DFT results

* zincblende CuI: GFN1-xTB (tight binding) volume 29.7 A^3/atom [experiment: volume 29.08 Å³/atom (diffraction)]